Computed values

At the GGA-PBEsol level, Ag4RhCu (space group I422, tetragonal) (in the Mg4RhCu lattice) shows a mean distance to the nearest neighbour of 2.707 Å and a mean distance from the Ag site to its 15 nearest neighbours of 3.125 Å.
At the HSEsol level, corundum-type V2O3 (space group R-3c) (-3.6% biaxial strain in the (10-10) plane) shows a net magnetic moment of 0.8 μB per atom.
At the PET-OMat-S (machine-learned potential) level, WMn2Pt (space group P4/mmm, tetragonal) (remark: without LO-TO splitting) shows a highest zone-center phonon frequency of 240 cm⁻¹.
According to rVV10, Hf2SnS6 (space group C2/m, monoclinic) has a mean electron effective mass of 0.55 electron masses.
According to r²SCAN, vacancy-ordered double perovskite Rb2PdCl6 has a volume of 27 Å³ per atom. When it is measured, the volume is 27.69 Å³/atom (diffraction).
At the HSE level, Cd2LaZn3 (space group P6/mmm, hexagonal) (in the Mg2LaZn3 lattice) shows a density of states within about 0.2 eV of the Fermi level of 0.340 states/eV per atom.
At the GGA-PBEsol level, InGaTe2 (space group P4/mmm) shows a resistivity from phonons at 300 K (in the basal plane) of 25.34 μΩ cm, a resistivity from phonons at 300 K (along c) of 23.07 μΩ cm, an electron-phonon coupling constant λ of 0.811 and an electrons' mean free path at 300 K of 6.325 nm.
At the r²SCAN level, ZnInGaSe2STe (space group P1, triclinic) (remark: without LO-TO splitting) shows a highest zone-center phonon frequency of 320 cm⁻¹.
At the PET-MAD-S 1.6 (machine-learned potential) level, Ag2ZnGeTe2Se2 (space group P1, triclinic) shows a shear modulus (Hill average) of 15.22 GPa, a Young's modulus (Hill average) of 41.16 GPa, a Poisson's ratio (Hill average) of 0.352, a longitudinal speed of sound in a polycrystal of 3.401 km/s, a transverse speed of sound in a polycrystal of 1.624 km/s and an elastic Debye temperature of 180.0 K.
According to LDA, Mg2Ag6B (space group Fm-3m, cubic) (in the Mg2Pt6B lattice) has a density of states within about 0.2 eV of the Fermi level of 0.235 states/eV per atom.
At the GGA-PBEsol level, MgIn2SiO6 (space group R-3, rhombohedral) shows a volume of 10 Å³ per atom.
At the HSE level, MgSbS2Br (space group C2/m, monoclinic) shows a lowest optical phonon at the zone centre (negative if imaginary) of 48.21 cm⁻¹.